According to HSE06, beta-NbON has a calculated least direct gap of 2.86 eV. As measured, NbON (P21/c) has an optical gap of 2.1 eV (at an unstated temperature, on a film).
According to HSE06, TaLi3S4 in P-43m, no. 215 has a net moment of 0.0 μB per atom.
At the r²SCAN level, AlPd2Eu in Cmcm, no. 63 shows a net moment of 1.8 μB per atom.
At the GGA-PBE level, Li4Mn2As3 in I4/mmm shows a net moment of 0.0 μB per atom.
According to r²SCAN, Cu2FeO3 in Cmc21 has a net moment of 0.0 μB per atom.
According to spin-polarised G0W0 from r²SCAN, MnCdO2 in P4/mmm, no. 123 (start: r²SCAN) has a margin from the conduction edge up to the lowest empty d level by G0W0 from r2SCAN of 3.37 eV.
At the the Bethe-Salpeter equation (on r²SCAN's bands, from HSE06's gap) level, TiAl3ZnN5 in P63mc, no. 186 (gap: HSE06) shows a photon energy of the first bright exciton (counted from HSE06's gap) of 2.37 eV.
At the r²SCAN level, EuLi2Ge in Pmmn, no. 59 shows a volume of 22 Å³ per atom.